Computed values

When In2Te5 (C2/c) is measured, the volume is 35.19 Å³/atom (diffraction).
Task: estimate the r2SCAN+rVV10 result for In2Te5 (No. 87).
Answer: volume 34.5 Å³ per atom